Simulation summary

CuO in P42/mmc was studied in SevenNet-0 (machine-learned potential), where its volume equals 11.1 Å³ per atom. In experiments on CuO (C2/c), the volume is 9.85 Å³/atom (diffraction).

V_Si× (site 2 of 4) in CGeSi₄ in P3m1, no. 156 (24-atom simulation cell, with respect to the elemental phases) was studied in DFT (PBEsol), where its defect formation energy equals 3.05 eV.

Within DFT-LDA, a nanosheet of Br₃F₃Sc₂ in R3, no. 146 (3L) (remark: doubtful) is found to have an ionization potential of 5.24 eV.

Within PET-MAD-S 1.6 (machine-learned potential), AlN in Fm-3m is found to have a longitudinal speed of sound in a polycrystal of 10.99 km/s, a transverse speed of sound in a polycrystal of 6.992 km/s and an elastic Debye temperature of 1133 K. In experiments on AlN (P63mc), the longitudinal speed of sound is 10400 m/s (single crystal, thickness extensional mode) and the transverse speed of sound is 6.36 km/s. In experiments on AlN (wurtzite, P63mc), the Debye temperature is 962 K (for T < 300 K).

Within r2SCAN meta-GGA, simple cubic germanium is found to have a lattice constant a of 2.678 Å.

The (100) surface of In2AlN3 in Cmc21 (10.2 Å film) was studied in HSE06@PBE, where its electron affinity equals 4.12 eV.

A (100) slab of lithium tetrathiophosphate in I4̄2m, no. 121 (slab thickness = 5.5 Å) was studied in r2SCAN meta-GGA, where its ionization potential equals 5.94 eV.

A nanosheet of C₃Si₂Sn in Imm2, no. 44 (1-layer slab) was studied in rev-vdW-DF2, where its density of states within about 0.2 eV of the Fermi level equals 0.209 states/eV per atom.